DFT results

With r²SCAN+rVV10, we obtain for a neutral S vacancy (site 2 of 6) in NbSnPtS6 (P3m1) (36-atom cell) an average DOS within approximately ±0.4 eV of the Fermi level of 0.226 states/eV per atom.

With r²SCAN+SOC, we obtain for Ge substituting for C (site 1 of 3) in Nb6C3N (R3) (1 in 12) an average DOS within approximately ±0.4 eV of the Fermi level of 0.416 states/eV per atom.

Calculations on a phosphorus-on-arsenic substitution (P_As) in a sheet of SnAsTe3 (1 out of 7) with HSE06 (remark: doubtful: the cells may differ in a second way, such as a distortion that only some of them made, so their differences needn't come from the stated change) yield an average DOS within approximately ±0.4 eV of the Fermi level of 0.280 states/eV per atom.

With HSE06, we obtain for a neutral In-on-Pt antisite (site 3 of 3) in Pt8In2P (P4/mmm) (33-atom cell) an average DOS within approximately ±0.4 eV of the Fermi level of 0.195 states/eV per atom.

Calculations on Heusler TaCo2Al with r²SCAN+rVV10 yield an average DOS within approximately ±0.4 eV of the Fermi level of 0.219 states/eV per atom, an electron spin polarization in an energy window around E_F of 96.91 % and a largest on-site spin moment of 1.169 μB. In experiments on it, the ordered moment is 0.75 μB (for Co).

Calculations on a lanthanum-on-yttrium substitution (La_Y) (site 2 of 4) in orthorhombic intermetallic Y4CuSn8 (Pmm2) (1 out of 8) with HSE06 yield an average DOS within approximately ±0.4 eV of the Fermi level of 0.303 states/eV per atom.

Calculations on a neutral tin-on-ruthenium antisite (Sn_Ru) in hexagonal intermetallic Ti3Ru2Sn3 (P-62m) (24-atom simulation cell) with r²SCAN+SOC yield an average DOS within approximately ±0.4 eV of the Fermi level of 0.600 states/eV per atom.

Calculations on triclinic intermetallic La3Au8Al3 (P-1) with MS-B86bl yield an average DOS within approximately ±0.4 eV of the Fermi level of 0.494 states/eV per atom.

With PBEsol, we obtain for tetragonal intermetallic Sr2ZnGa3Al4 (P-4m2) an average DOS within approximately ±0.4 eV of the Fermi level of 0.253 states/eV per atom.

With r²SCAN+SOC, we obtain for a silver-on-iridium substitution (Ag_Ir) in tetragonal strontium iridium germanide (SrIr2Ge2) (I4/mmm) (1 out of 10) an average DOS within approximately ±0.4 eV of the Fermi level of 0.364 states/eV per atom.

With PBEsol, we obtain for trigonal intermetallic Fe5Co (P-3m1) an average DOS within approximately ±0.4 eV of the Fermi level of 1.403 states/eV per atom.

Calculations on a neutral Co-on-Ni antisite (site 1 of 2) in CoPtNi6 (P-6m2) (24-atom cell) with PBEsol yield an average DOS within approximately ±0.4 eV of the Fermi level of 1.433 states/eV per atom, an electron spin polarization in an energy window around E_F of -66.62 %, a M_tot per cell of 19.38 μB and a largest on-site spin moment of 1.891 μB.

Calculations on a neutral chromium-site vacancy (V_Cr) in tetragonal intermetallic Hf2CrIn (P4/mmm) (32-atom simulation cell) with PBEsol yield an average DOS within approximately ±0.4 eV of the Fermi level of 0.775 states/eV per atom.

Calculations on a neutral carbon-site vacancy (V_C) (site 1 of 5) in monoclinic Hf6TiC5N2 (Cm) (42-atom simulation cell) with HSE06 (remark: doubtful: the average over energy may be far from the value at the Fermi level itself, and can even change the other way) yield an average DOS within approximately ±0.4 eV of the Fermi level of 0.157 states/eV per atom.

Calculations on trigonal intermetallic TaNb2Fe8Al (P3m1) with PBEsol (remark: doubtful) yield an average DOS within approximately ±0.4 eV of the Fermi level of 1.199 states/eV per atom, an electron spin polarization in an energy window around E_F of -1.36 % and a largest on-site spin moment of 1.079 μB.

With HSE12, we obtain for monoclinic intermetallic Mg2Pd5Au5 (C2/m) an average DOS within approximately ±0.4 eV of the Fermi level of 0.229 states/eV per atom.